Calculated properties

In5PAs4 in No. 119, -1.5% uniaxial deformation along [110] | r²SCAN | strain-induced change in total energy: 1.046 meV atom⁻¹ | uniaxial stress (tension positive): -0.772 GPa
Hf3SnO8 in No. 215 | rSCAN | calculated direct gap E_g,dir: 4.506 eV
MgCdHgSe3 in No. 156 | DFT-LDA | θ_D from the mean sound velocity: 167.8 K
Si | GGA-PBE | mean atomic volume: 20 Å³/atom; vs experiment: volume 20.02 Å³/atom (298 K, diffraction)
La2CoZrO6 in No. 225 | MACE-MPA-0 (machine-learned potential) (remark: not the ground state) | mean atomic volume: 13 Å³/atom
CoSi2 in I4/mmm | PET-OMat-S (machine-learned potential) | θ_D from the mean sound velocity: 429.2 K; vs experiment: CoSi2 (Fm-3m): Debye temperature 510 K
ZrSiO4 in No. 216 | HSE06+D3(BJ) | calculated bandgap energy: 6.4 eV; vs experiment: ZrSiO4 (I41/amd): band gap 7.1 eV (estimate from synchrotron-excited luminescence spectra)
Y2InGaO6 in No. 187 | HSEsol | calculated bandgap energy: 3.8 eV